DFT results

Compound & Space group & Case & experimental value & Functional & Remark & Result \\
\hline
α-Al2O3 & R-3c & vacancy of O, charge -1, spin 1/2, about C1 symmetry, nucleus: Al with 3 O at 1.92 to 2.03 Å, 2.68 Å from the atom with the most spin & - & PBEsol on HSE06 geometries & this charge is never the stable one & aluminum-27 nuclear quadrupole coupling eQV_zz/h 10.9 MHz; Voronoi spin population of the atom 0.210 electrons \\
cubic Mo & No. 229 & vacancy-assisted W migration, on Mo's site, paired with a vacancy of Mo & - & optB86b-vdW on r2SCAN geometries & the same calculation in r2SCAN missed its lab check on differences between solutes & activation energy for diffusion including vacancy formation, thermal equilibrium vacancies 4.32 eV; activation energy of diffusion at a fixed vacancy concentration 1.42 eV \\
orthorhombic Ca$_2$InN & No. 63 & axes a < c < b & a = 3.532, b = 20.204, c = 4.969 Å (diffraction, on the paper's own axes) & r²SCAN & - & a 3.487 Å; b-axis lattice constant 20.312 Å; cell length c 4.965 Å \\
clean a-InGaZnO$_4$ slab & - & Si atom (bonded to 4 F, and to 2 O of the surface) of intact adsorbed SiF4, coverage 0.86 per nm² & - & HSE06 ΔSCF on r2SCAN+rVV10 geometries & not checked against measurements; one small patch, and a learned potential made the glass & silicon 2p3/2 core-electron binding energy shift (ΔCEBE) from Si bonded to 4 F in gaseous SiF$_4$ -2.56 eV \\
Si & - & Ga at a substitutional site neighboring Se at a substitutional site (Ga$_\text{Si}$–Se$_\text{Si}$), charge +1, atom: Se with 3 Si at 2.46 to 2.47 Å and 1 Ga at 2.65 Å, part of the defect & - & PBEsol ΔSCF on r2SCAN geometries & such values missed their lab check, which had only other elements; one k-point can split like atoms by about 0.3 eV; less sure, as charge may have moved towards the hole & Se 3d core-level binding energy shift relative to substitutional Se on the Si site in charge state 0 0.71 eV \\
bare NiAl (110) substrate & - & C atom (bonded to 2 H, C and Al; one of 2 alike) of intact adsorbed AlEt3, coverage 1.08 per nm² & - & r2SCAN ΔSCF on r2SCAN+rVV10 geometries & not checked against measurements & core-level C 1s binding-energy shift (relative to C bonded to 2 H, C and Al in gaseous AlEt3, after adding the adsorbate-free surface's work function) -1.67 eV; initial-state part of the C 1s shift (relative to C bonded to 2 H, C and Al in gaseous AlEt3, after adding the adsorbate-free surface's work function) 0.43 eV; final-state (screening) part of the C 1s shift (relative to C bonded to 2 H, C and Al in gaseous AlEt3, after adding the adsorbate-free surface's work function) -2.10 eV \\
aqueous-phase Zn–O bond scission by HCl in the Zn(OH)(H$_2$O)$_2$–OZn(OH)(H$_2$O)$_2$ cluster model of In-, Ga-, Zn- or Sn-based oxides (IGZO, ITO, etc.) & - & 3 further explicit waters, etchant at 1 mol/L, its parts already together, a path on which the metal first binds the new group & - & r2SCAN-D4/SMD//B3LYP-D4 & this method missed its lab check; includes the metal's uptake of water; the metal may hold too few waters; forms with a further bridge, which can be much lower, were left out & Gibbs free energy of the reactant complex relative to the separated reactants at 25 °C -62.6 kJ mol⁻¹; ΔG(TS1) vs. separated reactants (Zn-Cl forms, Zn-O breaks, 25 °C) -51.2 kJ mol⁻¹; G(intermediate) − G(separated reactants) at 25 °C (bond intact, new non-aqua ligand on the metal) -88.4 kJ mol⁻¹; Gibbs energy of the second transition state relative to the separated reactants (Zn-O forms and Zn-O breaks, 25 °C) -45.1 kJ/mol; ΔG of the product complex vs. separated reactants (25 °C) -74.9 kJ mol⁻¹ \\
vacancy of W beside O on Se's site in free-standing monolayer 2H-WSe2 & - & - & - & HSE & such sites, shapes and spins missed their lab check & μ$_{spin}$, net, at charge +1 1 μB; d(O–W) to the nearest neighbour at q = +1 1.94 Å; O Bader charge, charge state +1 -1.08 e; d(O–W) to the nearest neighbour at q = 0 1.94 Å; O Bader charge, charge state 0 -1.07 e; μ$_{spin}$, net, at charge -1 1 μB \\
a-SiCN:H with 21 at.% H (modeled as Si$_{46}$N$_{32}$C$_{26}$H$_{28}$) & - & reaction Si-N + NH3 → Si-NH2 + H-N of one molecule with one Si-N bond, at one 1.86 Å bond picked as typical, with the attacked Si bonded to 2 N and 2 C, and the leaving N to 3 Si at angles of 117° and 128° to the bond & - & PBE0-D3(BJ) on r2SCAN+rVV10 geometries & the glass is a bond-switching model; this glass's gap and easiest reactions may be those of defects; a higher saddle may lie on the way & calculated zone-centre energy gap of the cell at the reaction's saddle point 3.32 eV \\
bare Cu(100) & - & ordered monolayer of the alkyne C10H18 (R-C≡CH → RCC* + ½ H2, R = octyl), 3.94 molecules per nm², 1 per cell & - & rev-vdW-DF2 & this kind of calculation missed its lab check; such tilts were far too large & off-normal tilt of the molecular chains 49 deg \\
amorphous InGaZnO_x (In/Ga/Zn molar ratio 10/1/1) & - & O atom (neighbours In at 2.08 Å (which has 4 O), Zn at 2.09 Å (5 O), In at 2.11 Å (5 O), In at 2.52 Å (6 O)), defect-free, quenched sample 3, 1 eV broadening, energy scale calibrated to ZnO's measured peak & - & LAK with a full core hole on r2SCAN geometries & such values missed their lab check; a learned potential made the glass & oxygen K-edge XAS onset (0.25 Mb cross-section threshold) 531.12 eV; O K-edge XAS centroid (528–548 eV) 538.18 eV; O K-edge XAS peak position (1st of 4 peaks) 533.2 eV; photon energy of O K-edge absorption peak 2 of 4 534.6 eV; O K-edge XANES peak position (peak 3 of 4) 536.5 eV; O K-edge XAS peak position (4th of 4 peaks) 543.6 eV \\
gas-phase reaction SiH2(CH3)2 → SiHCH3 + CH4 & - & - & - & transition-state theory on r2SCAN-D4//PBE0-D3(BJ) with Lindemann falloff & the same calculation in ωB97M-V missed its lab check on main-group rates & log10 k(T, p) in s⁻¹ for T = 300 °C, p = 100 Pa, bath gas N$_2$ -12.7 \\
monoclinic HfO$_2$ & No. 14 & substitutional Al impurity at the Hf site neighboring a substitutional N impurity at the O site (Al$_\text{Hf}$–N$_\text{O}$), charge +1, spin 1/2, on the O site with 3 Hf at a mean 2.08 Å, about C1 symmetry, nucleus: Al with 4 O at 1.86 to 1.89 Å and 1 N at 1.88 Å, part of the defect, 1.88 Å from the atom with the most spin & - & r2SCAN on HSE06 geometries & this charge is never the stable one & aluminum-27 nuclear quadrupole coupling eQV_zz/h -10.4 MHz; Voronoi spin population of the atom -0.003 electrons \\
N dangling bond (backed by three Ga) with added H near the interface of Al2O3 on GaN(0001) & - & 1.3 Å into the GaN from interface 2, the N face, (000-1), of GaN against Al2O3 & - & HSE & one site in one model; a lower structure may be missing; not checked against measurements & H binding energy at fixed charge state q = 0 (free-atom reference, positive = bound) 4.82 eV; energy cost of removing the bound H as a free atom with the Fermi energy at the valence band edge E$_v$ of GaN 4.82 eV; hydrogen binding energy referenced to the isolated atom (Fermi energy at the center of the GaN bandgap, positive if favorable) 4.56 eV; H binding energy E$_b$ (free-atom reference, positive if bound, E$_F$ at the GaN CBM) 2.96 eV \\
reaction Rh(C2H4)2(acac)(g) + 7 HCOOH(g) → Rh(s) + 16 CO(g) + 29/2 H2(g) & - & acac: acetylacetonate & - & RPBE//rev-vdW-DF2 & this method missed its lab check, putting depositions too far uphill & reaction energy without zero-point or thermal corrections 17.27 eV; free energy of reaction, ΔG$_r$, at 200 °C and a partial pressure of 1 bar for each gas -1.20 eV; free energy of reaction, ΔG$_r$, at 300 °C and a partial pressure of 1 bar for each gas -4.28 eV; free energy of reaction, ΔG$_r$, at 400 °C and a partial pressure of 1 bar for each gas -7.37 eV \\
Σ29 (520)[001] symmetric tilt grain boundary in fluorite NiSi2 & - & - & - & r²SCAN & not checked against measurements; a lower structure may exist & excess energy of the grain boundary per unit area 1.045 J/m²; interfacial excess volume per unit area 0.40 Å \\
pair of neutral La and W atoms in vacuum & - & lowest electronic state found, spin-unrestricted & - & scalar-relativistic Hartree-Fock & unlike r2SCAN's & net unpaired electron count at an internuclear distance of 0.4 Å 3; net unpaired electron count at an internuclear distance of 1.8 Å 3; net unpaired electron count at an internuclear distance of 2 Å 3 \\
OH-terminated α-cristobalite SiO$_2$(101), 4.9 single SiOH/nm² & - & reaction O-SiMe3* + AlCl3 → O-AlCl2* + SiMe3Cl (inhibitor's displacement; following O-H* + SiMe3(NMe2) → O-SiMe3* + HNMe2; the grafted Si is bonded to one O of the surface), 1.63 nm² cell & - & rev-vdW-DF2//r2SCAN+rVV10 & not checked against measurements; a higher saddle may lie on the way; other bonds change too & E$_a$ (relative to the adsorbed state) 1.22 eV; ΔE$_{TS}$ with reactants at infinite separation as reference -0.23 eV; reverse barrier from the adsorbed products 1.09 eV; E$_a$,overall incl. desorption (largest energy increase from any state to a later one) 1.22 eV \\
1T-HfS2 & P-3m1 & B on Hf's site & - & r2SCAN+rVV10 with HSE06 band edges & this method missed its lab check & ε(+1/−1) − E$_v$ 0.45 eV; E$_c$ − ε(+1/−1) 1.41 eV \\
one added water molecule (whole or as two hydroxyls) in amorphous In-Zn oxide (In:Zn = 1:2) & - & at a site beside a void where it rests at charge 0 as two hydroxyls, with O bonded to Zn at 2.02 Å, In at 2.15 Å, In at 2.26 Å, and O bonded to Zn at 2.01 Å, Zn at 2.04 Å, In at 2.16 Å & - & HISS & a learned potential made the glass; not checked against measurements, and a related check on crystals missed; one site in one model & ΔE(molecule → 2 OH) -0.79 eV \\
H⁻ + TaCl$_3$⁺ ion-pair channel of gas-phase TaHCl$_3$ under electron impact & - & - & - & CCSD(T)//ωB97X-D3(BJ) & not checked against measurements & thermodynamic threshold energy at 0 K 9.66 eV \\
clean Ag(111) & - & ordered monolayer of the thiol C12H26S (R-SH → RS* + ½ H2, R = dodecyl) & - & BEEF-vdW on rev-vdW-DF2 geometries & this kind of calculation missed its lab check; without the metal adatoms that real thiolates bind & grafting density giving the lowest per-molecule energy (of 3.97, 4.63 and 5.56) 4.63 molecules/nm² \\
the reactant complex of the gas-phase ligand exchange NbBr5 + Al(CH3)3 → Nb(CH3)Br4 + Al(CH3)2Br & - & singlet & - & ωB97X-D3(BJ) & - & Al–Br distance (bond formed in the reaction) 2.75 Å; Al-Br MBO (bond formed on reaction) 0.25 \\
amorphous InGaZnO_x (In/Ga/Zn molar ratio 1/1/2) & - & Zn atom (bonded to 4 O; 3.39 Å from the defect) at interstitial H (charge -1; as H on metal; nearest metals Zn at 1.7 Å, In at 2.1 Å, Zn at 2.3 Å, Ga at 2.6 Å and In at 3.2 Å) & - & LAK on r2SCAN geometries & such values missed their lab check; a learned potential made the glass; usually not the lowest form at this charge & electric quadrupole interaction constant C_Q(⁶⁷Zn) -7.8 MHz \\